First-principles data

NiS, (001) film, about 14 Å thick, with O for the outermost S | r²SCAN | net magnetic moment: 0.5 μB per atom
CuPt-ordered In0.5Ga0.5P [R3m], (11-20)-oriented surface, 4.0 Å thick film | r²SCAN | electron affinity: 3.6 eV
MgTe [F-43m] | GGA-PBE | volume: 34 Å³ per atom [experiment: MgTe (P63mc): volume = 33.00 Å³/atom (diffraction)]
zinc-blende Si0.5Ge0.5 [F-43m], (110)-oriented surface, H-capped slab of thickness 15.9 Å | HSE06@PBE | computed band gap: 1.5 eV [experiment: Si0.5Ge0.5 (alloy, amorphous): optical gap = 1.43 eV (film, hydrogenated a-Si,Ge:H, about 50 at.% Ge, magnetron sputtered, Tauc plot)]
HfWO5 [Pm] | GGA-PBE | lattice constant a: 3.914 Å | lattice constant b: 3.825 Å | lattice constant c: 6.659 Å
ordered Ta0.5Nb0.5N [P-6m2], neutral Ta-on-Nb antisite defect, 36 atoms/cell | GGA-PBE | density of states within about 0.4 eV of the Fermi level: 0.083 states/eV per atom
wurtzite AlN [P63mc], (11-20) surface, 4.7 Å film | GGA-PBEsol | computed smallest direct gap: 2.022 eV [experiment: bulk AlN (hexagonal, P63mc): band gap = 6.28 eV (0 K)]
hcp Lu, (0001)-oriented surface, 5.5 Å thick film | GGA-PBE | work function: 3.2 eV [experiment: Lu (hcp, P63/mmc): work function = 3.3 eV]
ordered Ge0.5Si0.5O2 [Cmmm], (010)-oriented surface, 12.3 Å thick film | GGA-PBEsol | surface energy: 1.1 J/m²
YB4 [P4/mbm], (100)-oriented surface, 7.1 Å thick film | GGA-PBE (remark: doubtful) | density of states within about 0.2 eV of the Fermi level: 0.198 states/eV per atom
LuH2, film, in (111) orientation,, thickness ≈ 14 Å, N substituted for the outermost H | r²SCAN+D3(BJ) | density of states within about 0.2 eV of the Fermi level: 0.584 states/eV per atom
PtPdSi [F-43m] | GGA-PBE | density of states within about 0.4 eV of the Fermi level: 0.418 states/eV per atom
O1-NiO2 [P-3m1] | HSEsol | computed smallest direct gap: 2.389 eV
ordered In0.5Al0.5P0.75Sb0.25 [Amm2] | HSE06@PBE | computed band gap: 1.2 eV
TiNiSi4 [R-3m] | LDA (remark: doubtful: it includes the strain energy of another functional's geometry) | formation energy: -0.4 eV per atom
Te2MoO9 [P-3m1] | GGA-PBE | formation energy: -1.1 eV per atom
ω-Ti, substitutional Sc (11-fold site), doped with 11.1% scandium | r²SCAN | lattice constant a: 4.613 Å | lattice constant c: 2.868 Å | mean distance from the doped site to its 11 nearest neighbours: 2.922 Å | change in volume per atom: 3.442 %
Cd2TiSnO6 [R3], neutral Cd vacancy (site 1 of 2), 40 atoms/cell | GGA-PBEsol | net spin moment of the cell: 2 μB | largest spin moment on one atom: 0.153 μB
CoCO3 [R-3c], Ni substituting for Co, 1 in 8 | GGA-PBEsol | net spin moment of the cell: 1 μB | largest spin moment on one atom: 2.508 μB
2H-SiC, (11-20)-oriented surface, H-capped slab of thickness 12.3 Å | PET-OMAD-S (machine-learned potential) | surface energy relative to the bulk and H2 molecules: -0.024 J/m²
Ca2Cu6P5 [I4/mmm] | r²SCAN | lattice constant a: 3.992 Å | lattice constant c: 24.43 Å [experiment: a = 4.015, c = 24.657 Å]
Cu2GeSe3 [Cc], (010)-oriented surface, 11.7 Å thick film | GGA-PBEsol | ionization potential: 4.9 eV
alpha-CaAlF5, neutral O at an interstitial site, 28 atoms/cell | LAK | computed widest gap near the Fermi level: 4.347 eV | computed gap between filled and empty levels: 4.347 eV
orthorhombic MgSiN2 [Pna21], (100) surface, 8.0 Å film | PBE0@PBE | computed band gap: 4.1 eV [experiment: bulk MgSiN2 (Pna21): band gap = 5.6 eV (X-ray emission and absorption)]